- tetragonal ordered SrS$_{0.25}$Se$_{0.75}$ (space group P4/mmm, #123): DFT-r2SCAN atomic volume 30.1 Å3/atom
- ZnAlSbSe (space group R3m): optPBE-vdW lowest optical phonon frequency at Γ (imaginary shown as negative) 48.58 cm^-1
- brookite TiO2 (space group Pbca): WC calculated minimum direct band gap 2.263 eV; vs observed: band gap 3.0 eV (brookite)
- triclinic C$_{4}$H$_{12}$Br$_{6}$O$_{4}$Ta$_{2}$ (space group P$\bar{1}$, #2), at 0.5 GPa: HSE06+D3(BJ) atomic volume 13.9 Å3/atom; vs observed: C4H12Br6O4Ta2 (P-1) at ambient pressure: volume 14.38 Å³/atom (100 K, diffraction)
- tetragonal zirconium tin sulfide ZrSnS$_{4}$ (space group P$\bar{4}$m2, #115): DFT-r2SCAN atomic volume 23.8 Å3/atom
- cubic FeZn$_{6}$ intermetallic (space group Fm$\bar{3}$m, #225), ferromagnetically ordered: DFT-PBEsol density of states N(E) averaged over approximately E$_{F}$ ± 0.4 eV 0.346 states/eV per atom, maximum spin magnetic moment on a single atom 1.196 μB
- tetragonal YCo$_{2}$Ga$_{2}$ intermetallic (space group I4/mmm, #139): PET-OMat-S (machine-learned potential) polycrystalline shear modulus in the Voigt-Reuss-Hill approximation 43.39 GPa, E$_{Hill}$ 115.2 GPa, elastic stiffness coefficient c$_{11}$ 161.3 GPa, elastic stiffness coefficient c$_{12}$ 78.13 GPa, elastic stiffness coefficient c$_{13}$ 91.76 GPa, elastic stiffness coefficient c$_{33}$ 159.1 GPa
- monoclinic potassium cadmium chloride K$_{2}$CdCl$_{4}$ (space group C2/m, #12): DFT-PBEsol atomic volume 26.7 Å3/atom